DFT results

Ag2Cl6KSb (R3, #146) by WC -> effective mass of electrons 1.04 mₑ
Pt2Se5TeTi (Cm, #8) by HSE06 (remark: doubtful: it includes the strain energy of another functional's geometry) -> ΔE_f -0.68 eV per atom
Li2SrSe2 (P-3m1) by HSE03 -> calculated band gap E_g 3.61 eV
Ag3BGa2O12Zn6 (I222, #23), biaxially strained by +1.5% in the (010) plane by CHGNet 0.3.0 (machine-learned potential) -> E_strained − E_unstrained 1.576 meV atom⁻¹, average of the two in-plane principal stresses (tension taken as positive) 1.387 GPa
Sr2Au2Bi (Immm) by mBEEF -> D(E) averaged from about 0.2 eV below to about 0.2 eV above E_F 0.374 states/eV per atom
Cr2Hf2N5V (R3m, #160) by SevenNet-l3i5 (machine-learned potential) (remark: without LO-TO splitting) -> top zone-centre optical mode 681 cm⁻¹
CO (Fm-3m) by r2SCAN+rVV10 -> ΔE_f 2.35 eV per atom
AlAsGa6N6 (R3m, #160), under 2 GPa pressure by PBEsol -> atomic volume 12.3 Å³ per atom
Nb10Pb7 (P-31m, #162), biaxially strained by -2.4% in the (0001) plane by r2SCAN -> D(E) averaged from about 0.4 eV below to about 0.4 eV above E_F 0.626 states/eV per atom, E_strained − E_unstrained 13.82 meV atom⁻¹, average of the two in-plane principal stresses (tension taken as positive) -4.139 GPa
Au4Ti (I4/m, #87) by r2SCAN -> unit cell dimension a 6.533 Å, cell parameter along the c axis 3.972 Å, ρ 16.37 g cm⁻³, average nearest-neighbor distance 2.807 Å, shortest bond length from Au to its first coordination sphere 2.798 Å, maximum distance from Au to its first-shell neighbors 3.034 Å [observed: a = 6.485 Å (NiMo4 type)]
Ca2O6PdZr (Fm-3m, #225) by OFR2 -> calculated minimum direct band gap 1.632 eV
CS2TaV (P3m1, #156) by LDA -> D(E) averaged from about 0.2 eV below to about 0.2 eV above E_F 0.281 states/eV per atom
CuNi8SbSn2 (P3m1, #156) by AM05 (remark: doubtful: it includes the strain energy of another functional's geometry) -> ΔE_f -0.16 eV per atom
SrCo2NiF8 (P2/m) by HSE06 (remark: not the ground state) -> calculated band gap E_g 4.64 eV
Co7Mn6 (R-3m, #166), under 4 GPa pressure by PBEsol (remark: doubtful: the cells may be in different spin or electronic states, so their differences needn't come from the stated change) -> D(E) averaged from about 0.4 eV below to about 0.4 eV above E_F 1.469 states/eV per atom, spin polarization near the Fermi level -15.77 %, maximum local spin moment 3.033 μ_B
AsSU (I4/mmm, #139) by HSE06 -> magnetic moment per atom 0.90 μ_B/atom [observed: AsSU (P4/nmm): saturation moment per atom = 0.39 μB (4.2 K, spontaneous moment from easy-axis magnetisation)]